DFT results

Calculations on orthorhombic LaTaO4 (+3.6% shear strain between [100] and [010]) with revPBE yield a calculated smallest direct gap of 3.642 eV. Calculations on Ga2AlAs3 (space group Imm2) (-1.5% biaxial strain in the (001) plane) with HSE06@PBE yield a calculated smallest direct gap of 1.784 eV. Calculations on HfSiC2 (space group P3m1) with WC yield a calculated smallest direct gap of 0.876 eV. With HSE06 hybrid DFT, we obtain for SnSi4C5 (space group P3m1) (-1.2% biaxial strain in the (0001) plane) a calculated smallest direct gap of 3.129 eV. With r2SCAN meta-GGA, we obtain for ordered Mg0.25Cd0.25Zn0.5O (space group P3m1) a calculated smallest direct gap of 0.989 eV. Calculations on HfSi3O8 (space group P2) (+1.5% biaxial strain in the (001) plane, other dimensions held) with HSE06@PBE yield a calculated smallest direct gap of 6.348 eV. With revPBE+D3(BJ), we obtain for ordered In0.75Ga0.25Te (space group P3m1) a calculated smallest direct gap of 0.255 eV. Calculations on Hf3Ge3N8 (space group C2) with r2SCAN meta-GGA yield a calculated smallest direct gap of 2.224 eV. Calculations on NaYGe2O6 (space group P4/mmm) with HSE06@PBE yield a calculated smallest direct gap of 3.685 eV. Calculations on wurtzite BAs (space group P63mc) with GW (G0W0 from PBE) yield a calculated smallest direct gap of 2.751 eV. Measurements on BAs (zinc blende, F-43m) find a smallest direct gap of 4.12 eV (300 K, spectroscopic ellipsometry). Calculations on KAsF6 (space group R-3) with HSE06@PBE yield a calculated smallest direct gap of 8.067 eV. With rVV10, we obtain for WMoS2Se2 (space group Cm) (+3.6% uniaxial strain along [001], other dimensions held) a calculated smallest direct gap of 1.331 eV. Experimentally, WMoS2Se2 (alloy, P63/mmc) has an optical gap of 1.74 eV (nanostructure, UV-Vis absorbance). Calculations on Pb2GaSbO6 (space group P4/mmm) with PBE0@PBE yield a calculated smallest direct gap of 2.425 eV. With GW (G0W0 from PBE), we obtain for ordered In0.5Al0.25Ga0.25N (space group P3m1) (+1.6% uniaxial strain along [11-20]) a calculated smallest direct gap of 1.306 eV. Calculations on HgF2 (space group Fm-3m) with LDA+U yield a calculated smallest direct gap of 0.679 eV. With HSE06@PBE, we obtain for Na3PS4 (space group P-42_1c) a calculated smallest direct gap of 3.209 eV. In the lab, Na3PS4 (P-421c) shows a band gap of 4.05 eV (powder, UV-vis diffuse reflectance). Calculations on MgGeP2 (space group Pna21) with GGA-PBEsol yield a calculated smallest direct gap of 1.543 eV. Experimentally, MgGeP2 (sphalerite, F-43m) has a band gap of 2.0 eV. With rev-vdW-DF2, we obtain for InI3 (space group P21/c) (-3% biaxial strain in the (001) plane) a calculated smallest direct gap of 1.796 eV. Calculations on ordered Sn0.5Si0.5C (space group P-4m2) (+3% biaxial strain in the (110) plane) with HSE06@PBE yield a calculated smallest direct gap of 2.670 eV. With HSE06@PBE, we obtain for an atomically thin sheet of SnSSe (+2% biaxial strain in its plane) a calculated smallest direct gap of 2.154 eV. Calculations on cubic BaTiO3 (-0.8% uniaxial strain along [110]) with GGA-PBE yield a calculated smallest direct gap of 1.852 eV. Experiment gives unstrained BaTiO3 (Pm-3m) a band gap of 3.41 eV (thermal gap from high-temperature equilibrium conductivity (above 600 C), conductivity minimum vs PO2). Calculations on GeSi2N4 (space group Pm) with HSE06@PBE yield a calculated smallest direct gap of 5.305 eV. Calculations on ordered GaSe0.25S0.75 (space group Pm) with HSE06@PBE yield a calculated smallest direct gap of 2.820 eV. Calculations on ordered In0.25Al0.75N (space group P3m1) (at 10 GPa) with GGA-PBEsol yield a calculated smallest direct gap of 1.473 eV. With MS2, we obtain for ordered Cd0.2Hg0.2Zn0.6S (space group R3m) (+1.6% biaxial strain in the (0001) plane, other dimensions held) a calculated smallest direct gap of 1.010 eV. Calculations on Bi2O3 (space group Fd-3m) with r²SCAN+rVV10 yield a calculated smallest direct gap of 2.837 eV. In the lab, Bi2O3 (β, tetragonal, P-421c) shows a band gap of 2.58 eV. Calculations on Hf2ZrO6 (space group I4/mmm) with PW91 yield a calculated smallest direct gap of 3.684 eV. With HSE06 hybrid DFT, we obtain for ordered Hf0.5Zr0.5O2 (space group P-4m2) (-3% biaxial strain in the (100) plane) a calculated smallest direct gap of 5.888 eV. With PBE+rVV10L+U, we obtain for corundum-type Ga2O3 (at 15 GPa) a calculated smallest direct gap of 3.640 eV. Experiment gives Ga2O3 (α (corundum), R-3c) at ambient pressure a smallest direct gap of 5.3 eV. Calculations on Cs5RbI6 (space group P2/m) with GW (G0W0 from PBE) yield a calculated smallest direct gap of 5.695 eV. Calculations on TiSiC2 (space group P6_3mc) with PBE0 yield a calculated smallest direct gap of 2.743 eV. With GW (G0W0 from PBE), we obtain for ordered Sc0.5Ga0.5N (space group R-3m) a calculated smallest direct gap of 4.051 eV.